{"formula": "Sr₂RuCuZn₆", "sg": "C2/m", "xc": "GGA-PBEsol", "E_form [eV atom⁻¹]": -0.1}
{"formula": "FePtAuCu", "sg": "I-4m2", "xc": "vdW-DF2", "E_form [eV atom⁻¹]": 0.0}
{"formula": "Rb₂I₃BrF₂", "sg": "Amm2", "case": "Amm2 atomic arrangement with 0% mixed pairs", "xc": "SOGGA", "remark": "doubtful: it includes the strain energy of another functional's geometry", "E_form [eV atom⁻¹]": -1.4}
{"formula": "CsSmO₂", "sg": "R3̄m", "xc": "MACE-MPA-0 (machine-learned potential)", "E_form [eV atom⁻¹]": -2.7}
{"formula": "BaSr4SnS6", "sg": "C2/m", "xc": "r²SCAN", "E_form [eV atom⁻¹]": -2.1}
{"formula": "CaPt₂GaSn", "sg": "P4/nmm", "xc": "MACE-MPA-0 (machine-learned potential)", "E_form [eV atom⁻¹]": -0.8}
{"formula": "SnSb₄Te₇", "sg": "P3̄m1", "xc": "HSE", "remark": "doubtful: it includes the strain energy of another functional's geometry", "E_form [eV atom⁻¹]": -0.1, "measured": "formation enthalpy -202.4 kJ/mol (powder, 298 K, EMF of concentration cells)"}
{"formula": "Sn₃Se₂Te₄", "sg": "P6̄m2", "xc": "r2SCAN+rVV10", "E_form [eV atom⁻¹]": 0.0}
{"formula": "Ag₅Cu₂", "sg": "I4/mmm", "xc": "rMS-RPBEl", "E_form [eV atom⁻¹]": 0.0}
{"formula": "CaTiIrAl", "sg": "P4/nmm", "xc": "LAK", "E_form [eV atom⁻¹]": -0.4}
{"formula": "ZrSi6C3Ge4", "sg": "Imm2", "xc": "GGA-PBEsol", "E_form [eV atom⁻¹]": 0.2}
{"formula": "Ga2AlAsN2", "sg": "C2221", "xc": "PET-MAD-S 1.6 (machine-learned potential)", "E_form [eV atom⁻¹]": -0.5}
{"formula": "TaW₂", "sg": "Fd3̄m", "xc": "r²SCAN", "E_form [eV atom⁻¹]": 0.1}
{"formula": "Ca₆Al₂O", "sg": "Fm3̄m", "xc": "AM05", "remark": "doubtful: it includes the strain energy of another functional's geometry", "E_form [eV atom⁻¹]": -0.8}
{"formula": "Ba2Cu3Se2Te2", "sg": "I4/mmm", "xc": "r²SCAN", "E_form [eV atom⁻¹]": -0.8}
{"formula": "Y3SnC", "sg": "Pm-3m", "xc": "DFT-LDA", "remark": "doubtful: it includes the strain energy of another functional's geometry", "E_form [eV atom⁻¹]": -0.7}
{"formula": "Y₂FePt₃Si₄", "sg": "P4̄m2", "xc": "HSE", "E_form [eV atom⁻¹]": -1.0}
{"formula": "C₂₂H₁₅Br₂O₆P", "sg": "P1", "xc": "rVV10", "E_form [eV atom⁻¹]": -0.3}
{"formula": "Zr₄NbC₄", "sg": "I4/m", "xc": "PET-OMat-S (machine-learned potential)", "E_form [eV atom⁻¹]": -0.8}
{"formula": "RuCu4Ni4", "sg": "I4/mmm", "xc": "r2SCAN+rVV10", "remark": "doubtful: it includes the strain energy of another functional's geometry", "E_form [eV atom⁻¹]": 0.1}
{"formula": "Bi₂TeO₆", "sg": "Aea2", "xc": "GGA-PBEsol", "E_form [eV atom⁻¹]": -1.3}
{"formula": "Zr2Ti2Hg", "sg": "Cmmm", "xc": "DFT-LDA", "remark": "doubtful: it includes the strain energy of another functional's geometry", "E_form [eV atom⁻¹]": -0.1}
{"formula": "Co₆PdNi", "sg": "Pmm2", "xc": "GGA-PBEsol", "E_form [eV atom⁻¹]": 0.0}
{"formula": "Ti₂P", "sg": "Pnma", "xc": "PET-OMat-S (machine-learned potential)", "E_form [eV atom⁻¹]": -1.1}